Calculated properties

the Ta-Co compound TaCo2 (Fd-3m, no. 227) was studied in GGA-PBEsol, where its volume equals 12 Å³ per atom. As measured, it has a volume of 12.59 Å³/atom (diffraction). Within LAK, wurtzite CdTe (P63mc, no. 186) is found to have a volume of 38 Å³ per atom. As measured, CdTe (F-43m) has a volume of 34.01 Å³/atom (diffraction). Ga2TeSe (P-6m2) was studied in DFT-LDA, where its volume equals 27 Å³ per atom. barium lanthanum cobalt oxide (BaLaCo2O6) (P4/mmm, no. 123) (-1% biaxial strain in the (001) plane) was studied in GGA-PBEsol, where its volume equals 11 Å³ per atom. Y4PO4I (C2/m, no. 12) was studied in MACE-MPA-0 (machine-learned potential), where its volume equals 19 Å³ per atom. Within r²SCAN+rVV10, B2Se3 (R-3c, no. 167) is found to have a volume of 21 Å³ per atom. the Nb-Fe-Zn compound NbFeZn2 (P4/mmm, no. 123) was studied in GGA-PBEsol, where its volume equals 14 Å³ per atom. Within r²SCAN, titanium indium nitride (Ti3InN4) (Pm-3m, no. 221) is found to have a volume of 10 Å³ per atom. Within PET-OMat-S (machine-learned potential), marcasite FeS2 (Pnnm, no. 58) (+3% biaxial strain in the (001) plane) is found to have a volume of 14 Å³ per atom. Measurements on unstrained FeS2 (Pnnm) find a volume of 13.61 Å³/atom (diffraction). Within PBE+U, the Eu-Pd-Zn compound EuPdZn (Pnma, no. 62) is found to have a volume of 22 Å³ per atom. tin titanium rhenium telluride (SnTiReTe6) (Cm, no. 8) was studied in PET-OMat-S (machine-learned potential), where its volume equals 32 Å³ per atom. Within WC, cesium rubidium chloride (Cs5RbCl6) (P2/m, no. 10) is found to have a volume of 33 Å³ per atom. SiC3 (Imm2, no. 44) was studied in GFN1-xTB (tight binding), where its volume equals 8 Å³ per atom. SiGe (P3m1, no. 156) (at 2 GPa) was studied in PET-OMAD-S (machine-learned potential), where its volume equals 21 Å³ per atom. Within GFN1-xTB (tight binding), Zr2Se3S (Cm, no. 8) (-0.5% biaxial strain in the (100) plane) (remark: doubtful: it relaxed to a cell whose proportions differ from the given one's by over 8%) is found to have a volume of 24 Å³ per atom. Within GGA-PBE, Hf2GeSiO8 (I-4m2) is found to have a volume of 11 Å³ per atom. titanium niobium silicide (TiNbSi4) (I4/mmm, no. 139) was studied in GGA-PBEsol, where its volume equals 16 Å³ per atom. gallium aluminum antimonide (GaAlSb2) (P-4m2, no. 115) was studied in SevenNet-l3i5 (machine-learned potential), where its volume equals 30 Å³ per atom. Within GGA-PBEsol, Cu is found to have a volume of 11 Å³ per atom. When it is measured, the volume is 11.50 Å³/atom (diffraction). Within r²SCAN+SOC, the Pt-Cu-Al compound Pt2CuAl6 (I4/mmm, no. 139) is found to have a volume of 17 Å³ per atom. lanthanum aluminum germanide (LaAlGe) (I41md, no. 109) was studied in revTPSS, where its volume equals 23 Å³ per atom. When it is measured, the volume is 23.23 Å³/atom (diffraction). Si7C3 (R3m, no. 160) was studied in BLYP, where its volume equals 15 Å³ per atom. InGa2PBi2 (I-4m2, no. 119) was studied in DFT-LDA, where its volume equals 28 Å³ per atom. Within PBE+D3(BJ), SbSeS (C2/m) (at 1 GPa) is found to have a volume of 23 Å³ per atom. cobalt nickel silicide (Co3NiSi4) (R3, no. 146) was studied in PET-OMat-S (machine-learned potential), where its volume equals 11 Å³ per atom. Within GGA-PBE, L12 Pt3Ga is found to have a volume of 15 Å³ per atom. Experiment gives Pt3Ga (P4/mbm) a volume of 14.76 Å³/atom (diffraction). 4H-ZnS (P63mc, no. 186) (+1.6% biaxial strain in the (10-10) plane) was studied in Stillinger-Weber (force field), where its volume equals 20 Å³ per atom. As measured, unstrained ZnS (4-layer polytype, P63mc) has a volume of 19.81 Å³/atom (diffraction). titanium palladium silicide (TiPdSi2) (Pmc21, no. 26) was studied in r²SCAN, where its volume equals 15 Å³ per atom. Within MACE-MPA-0 (machine-learned potential), the Ti-Nb-Ru compound TiNbRu2 (Fm-3m, no. 225) is found to have a volume of 15 Å³ per atom. TaNb2CN2 (Immm, no. 71) (+0.5% uniaxial strain along [010]) was studied in GGA-PBEsol, where its volume equals 11 Å³ per atom. Within PET-OMat-S (machine-learned potential), Ag2ZnC4N4S4 (C2/c) (-0.75% uniaxial strain along [100]) is found to have a volume of 22 Å³ per atom. When unstrained Ag2ZnC4N4S4 (C2/c) is measured, the volume is 19.50 Å³/atom (178 K, diffraction). Within GGA-PBE, SnSi3S8 (C2, no. 5) is found to have a volume of 25 Å³ per atom.